Calculated properties

With DFT-PBEsol, we obtain for AsBiPSbTi4 (P2/m, #10) ((001) plane strained biaxially by -3%) a density of states within about 0.2 eV of the Fermi level of 0.681 states/eV per atom, an energy relative to the unstrained cell of 16.32 meV/atom and a mean in-plane stress, positive in tension of -4.634 GPa.
Calculations on gamma-Si3N4 (Fd-3m) with PET-OMat-S (machine-learned potential) yield a volume of 8.4 Å³/atom. Experiment gives Si3N4 (P63/m) a volume of 10.39 Å³/atom (150 K, diffraction).
With r2SCAN+SOC, we obtain for VRh3 (P63/mmc) an energy of formation of -0.42 eV/atom.
With hybrid DFT (HSE06), we obtain for MoO3W (R3c, #161) an energy of formation of -1.59 eV/atom.
Calculations on TaMoCo2 (Cmmm) with AM05 yield a theoretical band gap of 0.00 eV.
With DFT-PBEsol, we obtain for CuIrZr (Cmcm, #63) (under 10 GPa pressure) a volume of 15.3 Å³/atom.
With DFT (r2SCAN), we obtain for PtAg3 (Pm-3m) (+2% uniaxial strain along [001]) a density of 12.90 g/cm³, a mean distance to the nearest neighbour of 2.842 Å, a shortest distance from Pt to its first shell of neighbours of 2.842 Å, a longest distance from Pt to its first shell of neighbours of 2.882 Å and a mean transverse strain of -0.785 %.
Calculations on CuP2Si (I-42d, #122) with SCAN (remark: doubtful: it includes the strain energy of another functional's geometry) yield an energy of formation of -0.17 eV/atom.
Calculations on Al2GaN4Sc (P3m1, #156) (ε = +1% along [0001], all other strain components zero) with DFT-PBEsol yield an energy relative to the unstrained cell of 1.076 meV/atom and a uniaxial stress, positive in tension of 2.973 GPa.
Calculations on AlC2F4Lu3 (Cm, #8) with DFT-PBEsol (remark: doubtful: two programs disagree under PBEsol) yield a volume of 13.2 Å³/atom.
With DFT-PBEsol, we obtain for InS (Pnnm) (-1% biaxial strain in the (100) plane) a theoretical smallest direct gap of 1.565 eV. In the lab, unstrained InS (orthorhombic, Pnnm) shows a smallest direct gap of 2.58 eV (single crystal, 10 K, optical absorption).
With DFT (LDA), we obtain for N6VZr5 (P-3m1, #164) (remark: not the ground state; doubtful) a density of states within about 0.4 eV of the Fermi level of 0.475 states/eV per atom.
With SevenNet-0 (machine-learned potential), we obtain for m-LaNbO4 (ε = +1.6% along [001], all other strain components zero) (remark: doubtful) an energy relative to the unstrained cell of 2.012 meV/atom and a uniaxial stress, positive in tension of 2.739 GPa.
With PET-OMat-S (machine-learned potential), we obtain for GeTaTi (I4/mmm, #139) (remark: without LO-TO splitting) a top optical phonon of 250 cm-1.
Calculations on Ag2Al3Sc (P6/mmm, #191) (same cell size and shape as ScCu2Al3) with DFT (r2SCAN) yield a mean distance to the nearest neighbour of 2.581 Å and a mean distance from the Ag site to its 6 nearest neighbours of 2.496 Å.
Calculations on In3BN3P (P3m1) with DFT (LDA) yield a volume of 14.2 Å³/atom.
Calculations on Ca3PbSn2Te6 (C2/m, #12) ((001) plane strained biaxially by -0.5%) with DFT (r2SCAN) yield an energy relative to the unstrained cell of 0.439 meV/atom and a mean in-plane stress, positive in tension of -0.437 GPa.
Calculations on CrB-type HfNi with DFT-PBEsol yield an electron-phonon coupling constant λ of 0.379 and an electrons' mean free path at 300 K of 5.789 nm.
Calculations on Mo2N3Ta (R32, #155) with hybrid DFT (HSE06) yield a density of states within about 0.4 eV of the Fermi level of 0.417 states/eV per atom, a shear modulus (Hill average) of 210.5 GPa, a Young's modulus (Hill average) of 534.0 GPa, a highest zone-centre vibration of the computed cell of 568.5 cm⁻¹, an energy of mixing from MoN and TaN in the P-6m2 structure of -4.461 meV/atom and a Poisson's ratio (Hill average) of 0.268.
Calculations on O3P2Zr3 (Cmcm, #63) with B3PW91 yield a theoretical smallest direct gap of 1.581 eV.
Calculations on Ba2BiCaNa3P2 (Amm2, #38) with PET-MAD-S 1.6 (machine-learned potential) yield a shear modulus (Hill average) of 24.61 GPa, a Young's modulus (Hill average) of 59.45 GPa, a Poisson's ratio (Hill average) of 0.208, a longitudinal speed of sound in a polycrystal of 3.983 km/s, a transverse speed of sound in a polycrystal of 2.419 km/s and an elastic Debye temperature of 259.9 K.
With rVV10, we obtain for GeS4SbSc (R3m, #160) a bulk modulus of 39 GPa.
Calculations on cubic KO3Ta (ε_[111] = -1%, uniaxial) with PET-OMAD-S (machine-learned potential) yield a volume of 12.6 Å³/atom. In experiments on unstrained KO3Ta (Pm-3m), the volume is 12.69 Å³/atom (298 K, diffraction).
Calculations on Cs2AcLaSe2S2 (P2/m) with DFT (LDA) (remark: doubtful: it includes the strain energy of another functional's geometry) yield an energy of mixing from Cs2AcLaS4 and Cs2AcLaSe4 in the P2/m structure of 13.13 meV/atom.